Computed values

Q: What does PBEsol give for Si2Ge5C [P3m1, trigonal]?
A: The mean atomic volume is 19.2 Å³/atom.

Task: estimate the SevenNet-l3i5 (machine-learned potential) result for Cd7S3Se2Te2 [Imm2, orthorhombic] ((010)-plane biaxial strain: -1%).
Answer: mean atomic volume 29.5 Å³/atom

When unstrained SiO2 (P63/mmc) is measured, the volume is 15.23 Å³/atom (diffraction).
Task: estimate the Vashishta (force field) result for high tridymite (SiO2) (uniaxially strained by +2.4% along [11-20]).
Answer: mean atomic volume 17.3 Å³/atom

Q: What does Stillinger-Weber (force field) give for Cd3Zn2S3Se2 [Cm] (+0.75% uniaxial strain along [001])?
A: The mean atomic volume is 23.9 Å³/atom.